First-principles data

crystal; symmetry; system; method; remark; result; experiment
hafnium tantalum tungsten carbide (HfTa2W3C6); Pm; -; PBEsol; -; calculated band gap 0.00 eV; -
cubic scandium nitride; -; -; PBEsol; -; "lattice constant a 4.466 Å; density 4.397 g/cm³; mean distance to the nearest neighbour 2.233 Å; mean distance from Sc to its 6 nearest neighbours 2.233 Å"; a = 4.505 Å (NaCl type), density 4.21 g/cm³ (cubic, theoretical density)
vanadium nickel silicide (VNiSi); F-43m; (110) facet, 9.6 Å film; PBE; doubtful; "density of states within about 0.2 eV of the Fermi level 0.724 states/eV per atom; spin polarisation near the Fermi level 15.39 %"; -
Sn4S5Se3; Pm; -; PBE+D3(BJ); -; "lattice constant a 8.735 Å; lattice constant b 3.729 Å; lattice constant c 8.762 Å; density 5.093 g/cm³; mean distance to the nearest neighbour 2.607 Å; β of the conventional cell 94.99 °"; -
sodium peroxide; P-62m; neutral Va_Na center (site 1 of 2), 36-atom cell, Na-rich; PBE; -; formation energy 2.30 eV; -
lutetium scandium gallium oxide (LuScGa2O6); P-3m1; -; MACE-MPA-0 (machine-learned potential); -; volume 11.7 Å³/atom; -
MnP-type rhodium germanide; -; (001) facet, 13.0 Å film; PBE; -; work function 4.48 eV; -
cesium platinum carbide (Cs2PtC2); P-3m1; -; PBE; -; volume 30.2 Å³/atom; volume 28.71 Å³/atom (diffraction)